Compound  Symmetry  System  Functional  Remark  Highest zone-center phonon frequency [cm⁻¹]  observed
kappa-Fe3AlC  Pm-3m  -  PET-OMat-S (machine-learned potential)  without LO-TO splitting  681  -
V₂Ni₂N  P4/mmm  -  SevenNet-0 (machine-learned potential)  without LO-TO splitting  705  -
Cu₄Ni  R3̄m  -  PET-OMat-S (machine-learned potential)  without LO-TO splitting  269  -
ordered AlAs₀.₈₇₅Sb₀.₁₂₅  Pm  -1% biaxial strain in the (001) plane  PBEsol  without LO-TO splitting  376  -
HfWSiPd  Pmmm  at 10 GPa  SevenNet-l3i5 (machine-learned potential)  doubtful: it relaxed to a cell whose proportions differ from the given one's by over 8%; without LO-TO splitting  286  -
WO3  Pm-3m  -3% uniaxial strain along [001]  vdW-DF-cx  without LO-TO splitting  724  -
HgNa₂O₂  I4/mmm  +1.2% shear strain between [100] and [001]  LDA  doubtful; without LO-TO splitting  649  -
Al₅BP₆  Cm  -  PBEsol  without LO-TO splitting  613  -
ZnGeN2  R3m  -  PBEsol  without LO-TO splitting  761  ZnGeN2 (Pna21): highest zone-centre phonon = 785.9 cm⁻¹ (single crystal, polarized micro-Raman)
ordered Rb₀.₅Na₀.₅O₄I  R3̄m  -  PBEsol  without LO-TO splitting  842  -
thallium gallium selenide  -  atomically thin sheet  PBEsol  without LO-TO splitting  260  -
ScAlN2  R-3m  +2% biaxial strain in the (11-20) plane  PET-OMat-S (machine-learned potential)  without LO-TO splitting  645  -